Simulation summary

When filled skutterudite LaFe$_{4}$Sb$_{12}$ is calculated with optB86b-vdW, the longitudinal elastic wave velocity is 4.64 km s⁻¹, the transverse elastic wave velocity is 2.73 km s⁻¹ and the Debye temperature is 317 K. Measurements on LaFe4Sb12 (Im-3) find a longitudinal speed of sound of 4.6 km/s (skutterudite, 298 K, 99% dense), a transverse speed of sound of 2.71 km/s (skutterudite, 298 K, 99% dense) and a Debye temperature of 305 K.

We ran vdW-DF2 on triclinic tetravanadium heptoxide in P$\bar{1}$ and found that its longitudinal elastic wave velocity is 8.09 km s⁻¹, its transverse elastic wave velocity is 4.24 km s⁻¹ and its Debye temperature is 639 K. In the lab, V4O7 (P-1) shows a Debye temperature of 729 K.

We ran DFT-PBE on rock-salt niobium carbide in Fm$\bar{3}$m and found that its longitudinal elastic wave velocity is 8.63 km s⁻¹, its transverse elastic wave velocity is 5.15 km s⁻¹ and its Debye temperature is 753 K. Experiment gives it a Debye temperature of 761 K (calorimetric, per gram-atom of alloy, low-temperature heat capacity).

When antifluorite magnesium plumbide is calculated with BLYP, the longitudinal elastic wave velocity is 3.44 km s⁻¹, the transverse elastic wave velocity is 2.08 km s⁻¹ and the Debye temperature is 223 K. In the lab, it shows a Debye temperature of 275 K (from elastic constants, from measured elastic constants).